DFT results

Experimentally, La3Te4 (I-43d) has a Debye temperature of 205 K (calorimetric, low-temperature heat capacity). SCAN predicts that La3Te4 (I-43d) has a longitudinal acoustic velocity (v_L) of 3.52 km s⁻¹, a transverse sound speed c_T of 1.83 km s⁻¹ and a Debye temperature T_D of 191 K. In the lab, V2CAs (P63/mmc) shows a Debye temperature of 444 K (211 MAX phase, calorimetric). PBE+U predicts that V2CAs (P63/mmc) has a longitudinal acoustic velocity (v_L) of 6.27 km s⁻¹, a transverse sound speed c_T of 3.70 km s⁻¹ and a Debye temperature T_D of 521 K. Experimentally, Nb3Sn (Pm-3n) has a Debye temperature of 228 K (A15, calorimetric, specific heat). BEEF-vdW gives A15 niobium-tin a longitudinal acoustic velocity (v_L) of 4.85 km s⁻¹, a transverse sound speed c_T of 1.91 km s⁻¹ and a Debye temperature T_D of 242 K. Experimentally, LiF (Fm-3m) has a longitudinal speed of sound of 7.323 km/s (isotropic speed), a transverse speed of sound of 4.301 km/s (rock salt, 295 K, adiabatic, Hill average from single-crystal constants, ultrasonic pulse) and a Debye temperature of 732 K (calorimetric, low-temperature limit). r2SCAN gives LiF (Fm-3m) a longitudinal acoustic velocity (v_L) of 7.55 km s⁻¹, a transverse sound speed c_T of 4.62 km s⁻¹ and a Debye temperature T_D of 759 K. Experimentally, Pt (Fm-3m) has a longitudinal speed of sound of 4.131 km/s (298 K, quasi-isotropic), a transverse speed of sound of 1730 m/s (293 K) and a Debye temperature of 240 K (calorimetric, low-temperature limit). PBE predicts that Pt (Fm-3m) has a longitudinal acoustic velocity (v_L) of 3.91 km s⁻¹, a transverse sound speed c_T of 1.58 km s⁻¹ and a Debye temperature T_D of 212 K. When Ru (P63/mmc) is measured, the longitudinal speed of sound is 6534 m/s (hcp), the transverse speed of sound is 3740 m/s (hcp) and the Debye temperature is 600 K (hexagonal, approximate). AM05 predicts that hexagonal close-packed ruthenium has a longitudinal acoustic velocity (v_L) of 7.14 km s⁻¹, a transverse sound speed c_T of 4.17 km s⁻¹ and a Debye temperature T_D of 582 K. When FeSb2S4 (Pnma) is measured, the Debye temperature is 247 K (orthorhombic berthierite, ceramic, calorimetric, heat capacity below 6 K). rVV10 predicts that berthierite (FeSb2S4) has a longitudinal acoustic velocity (v_L) of 4.21 km s⁻¹, a transverse sound speed c_T of 2.33 km s⁻¹ and a Debye temperature T_D of 278 K. Experimentally, VN (Fm-3m) has a Debye temperature of 420 K (B1, calorimetric, computed per mole of metal atoms, not per mole of all atoms, low-temperature specific heat). PBE+D3 predicts that rock salt vanadium nitride has a longitudinal acoustic velocity (v_L) of 9.40 km s⁻¹, a transverse sound speed c_T of 5.15 km s⁻¹ and a Debye temperature T_D of 829 K. Measurements on FeSi (P213) find a Debye temperature of 680 K (B20, from elastic constants). revPBE+D3 gives ε-iron monosilicide a longitudinal acoustic velocity (v_L) of 8.43 km s⁻¹, a transverse sound speed c_T of 5.02 km s⁻¹ and a Debye temperature T_D of 756 K. r2SCAN gives CsCl-type CdTm (Pm-3m, #221) a longitudinal acoustic velocity (v_L) of 3.43 km s⁻¹, a transverse sound speed c_T of 1.87 km s⁻¹ and a Debye temperature T_D of 208 K. r2SCAN+D3 gives LiYF4 (I41/a) a longitudinal acoustic velocity (v_L) of 5.77 km s⁻¹, a transverse sound speed c_T of 2.88 km s⁻¹ and a Debye temperature T_D of 418 K. When I (Cmce) is measured, the Debye temperature is 105 K (calorimetric, fit at T near theta/2). revTPSS predicts that orthorhombic I (Cmce) has a longitudinal acoustic velocity (v_L) of 1.59 km s⁻¹, a transverse sound speed c_T of 1.02 km s⁻¹ and a Debye temperature T_D of 65.1 K. As measured, CuInS2 (I-42d) has a Debye temperature of 273 K (chalcopyrite, low-temperature limit, T to 0 K). revPBE+D3 predicts that roquesite (copper indium sulfide) has a longitudinal acoustic velocity (v_L) of 4.67 km s⁻¹, a transverse sound speed c_T of 2.20 km s⁻¹ and a Debye temperature T_D of 265 K. Experiment gives LiH (Fm-3m) a longitudinal speed of sound of 10.05 km/s (polycrystal, 298 K, 7Li isotope, ultrasound), a transverse speed of sound of 6.7 km/s (polycrystal, 298 K, 7Li isotope, shock waves) and a Debye temperature of 1190 K (calorimetric, 7LiH, low-temperature value). r2SCAN+rVV10 gives LiH (Fm-3m) a longitudinal acoustic velocity (v_L) of 10.8 km s⁻¹, a transverse sound speed c_T of 7.39 km s⁻¹ and a Debye temperature T_D of 1195 K. In the lab, IrSb3 (Im-3) shows a longitudinal speed of sound of 4675 m/s (skutterudite, 298 K, ultrasonic), a transverse speed of sound of 2717 m/s (skutterudite, 298 K, ultrasonic) and a Debye temperature of 303 K (skutterudite). r2SCAN+rVV10 predicts that iridium triantimonide (Im-3, #204) has a longitudinal acoustic velocity (v_L) of 4.72 km s⁻¹, a transverse sound speed c_T of 2.75 km s⁻¹ and a Debye temperature T_D of 309 K. In experiments on Mo3Sb7 (Im-3m), the Debye temperature is 283 K (polycrystal, calorimetric, relaxation calorimetry). optB88-vdW predicts that Ir3Ge7-type molybdenum antimonide has a longitudinal acoustic velocity (v_L) of 4.57 km s⁻¹, a transverse sound speed c_T of 2.48 km s⁻¹ and a Debye temperature T_D of 290 K. Measurements on Tl (P63/mmc) find a longitudinal speed of sound of 1630 m/s (293 K), a transverse speed of sound of 480 m/s and a Debye temperature of 100 K (hexagonal, mean characteristic temperature). AM05 gives α-thallium a longitudinal acoustic velocity (v_L) of 1.90 km s⁻¹, a transverse sound speed c_T of 0.768 km s⁻¹ and a Debye temperature T_D of 82.4 K. Experimentally, CoZrSb (F-43m) has a longitudinal speed of sound of 5.488 km/s (half-Heusler, ceramic), a transverse speed of sound of 3.134 km/s (quoted via Li et al. 2015) and a Debye temperature of 392 K (polycrystal, from elastic constants, from speeds of sound). r2SCAN+rVV10 predicts that half-Heusler CoZrSb has a longitudinal acoustic velocity (v_L) of 5.73 km s⁻¹, a transverse sound speed c_T of 3.29 km s⁻¹ and a Debye temperature T_D of 410 K. As measured, BaMn2As2 (I4/mmm) has a Debye temperature of 246 K (tetragonal ThCr2Si2-type, calorimetric, low-temperature heat capacity). PBE+D3 gives BaMn2As2 (I4/mmm) a longitudinal acoustic velocity (v_L) of 4.01 km s⁻¹, a transverse sound speed c_T of 2.35 km s⁻¹ and a Debye temperature T_D of 279 K. As measured, Pd (Fm-3m) has a longitudinal speed of sound of 4540 m/s (fcc, 293 K), a transverse speed of sound of 1.958 km/s (298 K, quasi-isotropic) and a Debye temperature of 274 K (low-temperature value). OFR2 predicts that Pd (Fm-3m) has a longitudinal acoustic velocity (v_L) of 4.66 km s⁻¹, a transverse sound speed c_T of 2.04 km s⁻¹ and a Debye temperature T_D of 276 K. In experiments on Ti3SiC2 (P63/mmc), the longitudinal speed of sound is 9.185 km/s (polycrystal, resonant ultrasound spectroscopy), the transverse speed of sound is 5.67 km/s (polycrystal, resonant ultrasound spectroscopy) and the Debye temperature is 813 K (polycrystal, from elastic constants, resonant ultrasound spectroscopy). r2SCAN+D4 gives titanium silicon carbide MAX phase a longitudinal acoustic velocity (v_L) of 9.36 km s⁻¹, a transverse sound speed c_T of 5.77 km s⁻¹ and a Debye temperature T_D of 829 K. Experimentally, Pd2LaAs2 (I4/mmm) has a Debye temperature of 261 K (ThCr2Si2 type, collapsed tetragonal, calorimetric). LAK gives Pd2LaAs2 (I4/mmm, #139) a longitudinal acoustic velocity (v_L) of 4.30 km s⁻¹, a transverse sound speed c_T of 2.20 km s⁻¹ and a Debye temperature T_D of 267 K. Measurements on Bi2Rb (Fd-3m) find a Debye temperature of 127 K (single crystal, calorimetric, low-temperature specific heat). r2SCAN+D4 predicts that Bi2Rb (Fd-3m, #227) has a longitudinal acoustic velocity (v_L) of 2.47 km s⁻¹, a transverse sound speed c_T of 1.17 km s⁻¹ and a Debye temperature T_D of 118 K. RPBE predicts that nickel orthotellurate (R3, #146) has a longitudinal acoustic velocity (v_L) of 6.18 km s⁻¹, a transverse sound speed c_T of 3.28 km s⁻¹ and a Debye temperature T_D of 490 K. Experiment gives NbC (Fm-3m) a Debye temperature of 740 K (NaCl type, from elastic constants). BLYP predicts that rock-salt NbC (Fm-3m) has a longitudinal acoustic velocity (v_L) of 8.37 km s⁻¹, a transverse sound speed c_T of 5.00 km s⁻¹ and a Debye temperature T_D of 724 K. Experiment gives InSc3 (P63/mmc) a Debye temperature of 343 K (from elastic constants, sound velocity). AM05 predicts that hexagonal InSc3 has a longitudinal acoustic velocity (v_L) of 5.12 km s⁻¹, a transverse sound speed c_T of 2.96 km s⁻¹ and a Debye temperature T_D of 347 K. Experiment gives Cd (P63/mmc) a longitudinal speed of sound of 2.78 km/s (plate (bulk) velocity), a transverse speed of sound of 1500 m/s, or 1.5 km/s (from measured elastic properties) and a Debye temperature of 209 K (A3). vdW-DF3-opt2 predicts that hcp cadmium has a longitudinal acoustic velocity (v_L) of 2.97 km s⁻¹, a transverse sound speed c_T of 1.52 km s⁻¹ and a Debye temperature T_D of 177 K. Measurements on NbFeSb (F-43m) find a Debye temperature of 375 K (polycrystal, calorimetric, C/T vs T² fit below 11 K). r2SCAN+rVV10 gives niobium iron antimonide (F-43m, #216) a longitudinal acoustic velocity (v_L) of 5.92 km s⁻¹, a transverse sound speed c_T of 3.24 km s⁻¹ and a Debye temperature T_D of 414 K. BLYP gives Ti2Na2As2O (I4/mmm, #139) a longitudinal acoustic velocity (v_L) of 5.17 km s⁻¹, a transverse sound speed c_T of 2.98 km s⁻¹ and a Debye temperature T_D of 363 K. In the lab, CdCr2Se4 (Fd-3m) shows a Debye temperature of 237 K (polycrystal, calorimetric, low-temperature heat capacity). BLYP gives spinel cadmium chromium selenide a longitudinal acoustic velocity (v_L) of 4.19 km s⁻¹, a transverse sound speed c_T of 2.22 km s⁻¹ and a Debye temperature T_D of 253 K. As measured, CoSb3 (Im-3) has a longitudinal speed of sound of 4.65 km/s (skutterudite, 298 K, 95% dense), a transverse speed of sound of 2788 m/s and a Debye temperature of 307 K (skutterudite). vdW-DF2 predicts that cobalt triantimonide skutterudite has a longitudinal acoustic velocity (v_L) of 4.23 km s⁻¹, a transverse sound speed c_T of 2.58 km s⁻¹ and a Debye temperature T_D of 284 K. In the lab, LuNi2B2C (I4/mmm) shows a Debye temperature of 360 K (calorimetric, specific heat). LDA gives LuNi2B2C (I4/mmm) a longitudinal acoustic velocity (v_L) of 6.07 km s⁻¹, a transverse sound speed c_T of 3.02 km s⁻¹ and a Debye temperature T_D of 462 K.